compound; space group; case; observed; theory; theoretical bandgap energy [eV]
AgSnGaF6; P312; -3% biaxial strain in the (11-20) plane, other dimensions held; -; HSE03; 3.70
HfSc3Ga4Sb4 (hafnium scandium gallium antimonide); #107; -; -; HSE06 hybrid DFT; 0.00
ordered Hf0.5Ti0.5Ge2; #38; +2.4% equibiaxial strain in (001), other strain components zero; -; HISS+SOC; 0.00
Si5C3; R3m; -1% uniaxial strain along [0001]; -; HSE12s; 0.00
PbS2 (lead sulfide); #166; -; -; HSE06+D3(BJ); 0.00
ordered BeTe0.5Se0.5; #65; -; -; GW (G0W0@HSE06); 3.68
LiPbBi; P4/nmm; -; -; WC; 0.00
Ga2AlP2As; #44; -; -; HSE06 hybrid DFT; 2.16
ThOsH6 (thorium osmium hydride); #166; -; -; HISS; 3.76
CaMg2Ag2; I4/mmm; +1% biaxial strain in the (100) plane; -; r2SCAN meta-GGA; 0.00
K2Li2PtO4 (potassium lithium platinum oxide); #12; uniaxial strain ∥ [001]: +1%; -; HSE06 hybrid DFT; 3.15
Rb3TeO3F3; R3; on the lattice of Cs3TeO3F3; -; HSE12s+SOC; 4.66
LiTa2NbO8 (lithium tantalum niobium oxide); #8; -; -; DD-r2SCANH; 4.78
InNbO4 (indium niobium oxide); #13; [100]–[010] shear strain: +4.5%; -; CAM-B3LYP; 8.08
BeCdZnTe2Se; C2; -; -; DFT (PBEsol); 1.22
Sc2S2Te; #71; biaxially strained by +4.5% in the (100) plane; -; HSE06 hybrid DFT; 1.40
CsBe2BO3F2; #155; -; optical gap = 8.23 eV (UV absorption edge); DFT-LDA; 5.83
Fr2LuAgBr6 (francium lutetium silver bromide); #225; -; -; HSE06 hybrid DFT; 4.29
MgY4Se7 (magnesium yttrium selenide); #8; uniaxial strain ∥ [010]: +1%; -; HSE06 hybrid DFT; 1.41
Pd-In compound PdIn; #221; -; band gap = 0 eV (B2, a metal, no gap); HSE06 hybrid DFT; 0.00
ZnSiN2; I-42d; +2% biaxial strain in the (110) plane; -; DFT-LDA; 3.32
BSe; #166; biaxially strained by -0.8% in the (0001) plane; -; HSE06+D3(BJ); 2.55
spinel CdAl2O4; -; [110]–[001] shear strain: +4.5%; -; DD-PBE0; 5.40
As2S2Se; #166; -; As2S2Se (amorphous): optical gap = 2.1 eV; DFT-LDA; 0.51
Al2SSe2; #44; same cell size and shape as Ga2SSe2; -; DD-PBE0; 3.63
CoCN2; P63/mmc; -1% biaxial strain in the (0001) plane; -; HSE06 hybrid DFT; 0.00
Li2MgGeSe3S; P1; -; -; HSE06 hybrid DFT; 3.29
AgHg2GaSeS3; #8; -; -; GW (G0W0@HSE06); 1.06
SrHfF6; Fm-3m; started as Fm-3m; -; HSE06 hybrid DFT; 9.28
Y2In2S (yttrium indium sulfide); #166; biaxially strained by -1% in the (0001) plane; -; HSE12s+SOC; 0.00
Mg-Cu-Al compound MgCuAl4; #12; -; -; HSE06 hybrid DFT; 0.00
Ti3Sn2S5Se5; #156; at 4 GPa; -; HSE06+D3(BJ); 0.00